## CaLa2SiO6 (R-3, #148)
DFT-r2SCAN results
directionally averaged hole effective mass (harmonic mean): 1.512 m₀

## BaPbLu4O8 (Amm2), +3% biaxial strain in the (001) plane, other dimensions held
DFT-r2SCAN results
remark: without LO-TO splitting
ω_max(Γ): 533 cm^-1

## kesterite Cu2ZnGeSe4
SevenNet-l3i5 (machine-learned potential) results
elastic stiffness coefficient c44: 28.23 GPa
Poisson's ratio νH in the Hill approximation: 0.342
vL (polycrystal): 4.027 km/s
transverse acoustic velocity vT in polycrystalline form: 1.974 km/s
θD from the mean sound velocity: 233.7 K
measured: Cu2ZnGeSe4 (I-42m): Debye temperature 260 K (polycrystal, from elastic constants, from ultrasonic pulse-echo speeds of sound)

## MgHg4S4Se (R3m), +1.6% biaxial strain in the (0001) plane
BEEF-vdW results
minimum optical phonon frequency ω_min at the Γ point (imaginary modes negative): 15.88 cm^-1

## AuBC4N4 (P-43m)
DFT-PBEsol results
remark: doubtful
average electron effective mass: 2.75 m₀

## WIr (P4/nmm, #129)
DFT-PBEsol results
DOS within ~0.2 eV of EF: 0.692 states/eV per atom

## ordered Mg0.5Zn0.5S (I-42d, #122)
DFT-r2SCAN results
volume per atom: 21.1 A^3/atom

## ordered In0.6Al0.4As (Imm2, #44)
DFT-r2SCAN results
minimum optical phonon frequency ω_min at the Γ point (imaginary modes negative): 50.84 cm^-1
κl,avg (300 K): 16.68 W/m·K
mean phonon thermal conductivity κph at room temperature, excluding phonon-isotope scattering: 16.71 W/m·K

## Sn2PtSe6 (P-31m, #162), (0001) in-plane biaxial strain of -0.75%
r²SCAN+rVV10 results
computed direct band gap: 1.278 eV

## half-Heusler ZrPdGe (F-43m, #216)
PET-OMat-S (machine-learned potential) results
remark: doubtful
κl,avg (300 K): 15.02 W/m·K
mean phonon thermal conductivity κph at room temperature, excluding phonon-isotope scattering: 16.00 W/m·K

## ordered Sc0.5Al0.5N (R3m, #160), (0001) in-plane biaxial strain of +1%
DFT-HSE06 results
computed VBM–CBM gap: 4.16 eV

## CsGeSbI6 (P312, #149)
r²SCAN+SOC results
average electron effective mass: 0.87 m₀

## WV3S8 (P-6m2, #187)
r²SCAN+D3(BJ)+SOC results
DOS within ~0.4 eV of EF: 0.206 states/eV per atom
maximum atom-resolved spin moment: 0.998 Bohr magnetons
max. abs. orbital moment on a single atom: 0.007 Bohr magnetons

## B1 LaSe
DFT (LDA) results
elastic stiffness coefficient c44: 15.93 GPa
Poisson's ratio νH in the Hill approximation: 0.312
vL (polycrystal): 4.396 km/s
transverse acoustic velocity vT in polycrystalline form: 2.297 km/s
θD from the mean sound velocity: 255.9 K
measured: Debye temperature 231 K (calorimetric, low-temperature specific heat)

## ordered KLiSe0.5S0.5 (Imma, #74)
DFT-PBEsol results
average bond length from S to its 4 closest atoms: 2.503 angstrom

## TiCu2Co2 (I4/mmm, #139)
DFT-PBEsol results
computed VBM–CBM gap: 0.00 eV

## WCo2Cu (I4/mmm, #139)
DFT-r2SCAN results
volume per atom: 11.7 A^3/atom

## Mg6Zr2NbPb3 (C2/m, #12)
DFT-HSE06 results
ΔEf: -0.07 eV per atom

## TiV2SnS8 (P2/m, #10)
r²SCAN+D3(BJ) results
average bond length from V to its 6 closest atoms: 2.396 angstrom

## PdPtBr6 (R-3, #148)
DFT-r2SCAN results
remark: doubtful: a missing or small moment may come from starting with too little spin, or none; without LO-TO splitting
ω_max(Γ): 201 cm^-1

## YInSSe (R3m, #160)
DFT-r2SCAN results
remark: doubtful: it includes the strain energy of another functional's geometry
ΔEf: -1.56 eV per atom

## V2Sn (I4/mmm), +1% biaxial strain in the (100) plane
DFT-r2SCAN results
DOS within ~0.2 eV of EF: 0.631 states/eV per atom
average band velocity magnitude at EF: 3.386 10⁵ m/s
strain energy Es: 2.175 meV per atom
⟨σ∥⟩ (tension positive): 2.265 GPa

## Cd3HgZn2S6 (P3m1, #156)
Stillinger-Weber (force field) results
bulk modulus B0: 76 GPa

## Be3ZnSe3Te (Pm, #6)
DFT-PBEsol results
average electron effective mass: 0.40 m₀